Calculated properties

compound  symmetry  system  experiment  functional  remark  result
Ruddlesden-Popper strontium orthotitanate  -  pressurized to 10 GPa  Sr2TiO4 (I4/mmm) at ambient pressure: band gap = 3.52 eV (powder, 295 K, diffuse reflectance)  HSE06 hybrid DFT  -  computed band gap 3.57 eV
HfNbO4  R-3m  (0001)-plane biaxial strain: -1%  -  DFT (PBEsol)  -  a-axis length 3.479 angstrom; length of lattice vector c 17.62 angstrom; ρ 9.048 g/cm^3; mean nearest-neighbour (NN) spacing 2.143 angstrom; minimum distance from O to its nearest neighbors 2.138 angstrom; largest O–ligand distance in the first coordination shell 2.204 angstrom
PtPdSi2  Pmc2_1  -  -  DFT-LDA  doubtful: it includes the strain energy of another functional's geometry  E − E(P21/m ordering) 11.21 meV/atom
Ba2CaTi3O9  Amm2  +1.5% biaxial strain in the (001) plane, other dimensions held  -  DFT (PBEsol)  -  effective mass of electrons 0.87 m0